Within r2SCAN, MnSb<sub>2</sub> in Pa-3 is found to have a cell volume per atom of 24.2 Å^3/atom. MoPd<sub>5</sub>Cu<sub>2</sub> in Fmmm was studied in EAM (force field), where its cell volume per atom equals 14.6 Å^3/atom. ordered HgSe<sub>0.2</sub>Te<sub>0.8</sub> in I-4 was studied in Stillinger-Weber (force field), where its cell volume per atom equals 32.5 Å^3/atom. Within N12, Sr<sub>4</sub>MnRe<sub>3</sub>Si<sub>4</sub> in I-42m (remark: not the ground state) is found to have a cell volume per atom of 22.6 Å^3/atom. Within PBEsol, SrHfO<sub>3</sub> in P4/mbm (remark: doubtful) is found to have a cell volume per atom of 13.5 Å^3/atom. Au<sub>2</sub>AlGaS<sub>4</sub> in I222 was studied in vdW-DF2, where its cell volume per atom equals 24.6 Å^3/atom. Within PET-OMAD-S (machine-learned potential), Ca<sub>5</sub>Pd<sub>2</sub> in C2/c is found to have a cell volume per atom of 28.8 Å^3/atom. Within MACE-MPA-0 (machine-learned potential), V<sub>4</sub>Ru<sub>8</sub>GaSi<sub>3</sub> in Pmmm is found to have a cell volume per atom of 13.2 Å^3/atom. Within MACE-MPA-0 (machine-learned potential), Sr<sub>2</sub>SiO<sub>4</sub> in Fddd is found to have a cell volume per atom of 15.7 Å^3/atom. Nb<sub>2</sub>MnIr<sub>3</sub> in P2/m was studied in PBEsol (remark: doubtful: it relaxed to a cell whose proportions differ from the given one's by over 8%), where its cell volume per atom equals 14.5 Å^3/atom. Mg<sub>3</sub>InO in Pm-3m was studied in r2SCAN, where its cell volume per atom equals 16.4 Å^3/atom. Ca<sub>2</sub>AlCrF<sub>10</sub> in P-1 was studied in SevenNet-0+D3(BJ) (machine-learned potential), where its cell volume per atom equals 13.9 Å^3/atom. Mg<sub>4</sub>La<sub>4</sub>BiSb<sub>3</sub>O<sub>2</sub> in Amm2 was studied in MACE-MPA-0 (machine-learned potential), where its cell volume per atom equals 24.1 Å^3/atom. In<sub>3</sub>Se<sub>2</sub>S<sub>2</sub> in P-1 was studied in PET-OMat-S (machine-learned potential), where its cell volume per atom equals 24.9 Å^3/atom. SnPb<sub>5</sub>SeTe<sub>2</sub>S<sub>3</sub> in Pm was studied in PET-OMat-S (machine-learned potential), where its cell volume per atom equals 31.5 Å^3/atom. CdZn<sub>3</sub>Se<sub>2</sub>Te<sub>2</sub> in Cm was studied in r2SCAN+D3(BJ), where its cell volume per atom equals 26.7 Å^3/atom. WSO2 in Cmmm was studied in PBEsol, where its cell volume per atom equals 18.3 Å^3/atom. Within PET-MAD-S 1.6 (machine-learned potential), cubic Cs<sub>2</sub>NaAlF<sub>6</sub> is found to have a cell volume per atom of 15.8 Å^3/atom. Measurements on Cs2NaAlF6 (R-3m) find a volume of 16.46 Å³/atom (diffraction). W<sub>2</sub>Mo<sub>2</sub>S<sub>2</sub>Te<sub>5</sub>Se in Cm was studied in rev-vdW-DF2, where its cell volume per atom equals 23.5 Å^3/atom. Rb3LaCl6 in C2/m was studied in PET-OMAD-S (machine-learned potential), where its cell volume per atom equals 36.2 Å^3/atom. Within PET-OMat-S (machine-learned potential), ordered RhAl<sub>2.25</sub>In<sub>0.75</sub> in P1 is found to have a cell volume per atom of 17.4 Å^3/atom. CoPt<sub>3</sub>Ni<sub>3</sub> in R3m was studied in PET-OMat-S (machine-learned potential), where its cell volume per atom equals 13.2 Å^3/atom. Within r2SCAN+D4, A-type La<sub>2</sub>O<sub>3</sub> is found to have a cell volume per atom of 16.3 Å^3/atom. When La2O3 (Ia-3) is measured, the volume is 18.62 Å³/atom (diffraction). Sr<sub>4</sub>CuAg<sub>3</sub>Zn<sub>2</sub> in Cm was studied in PBEsol, where its cell volume per atom equals 25.5 Å^3/atom.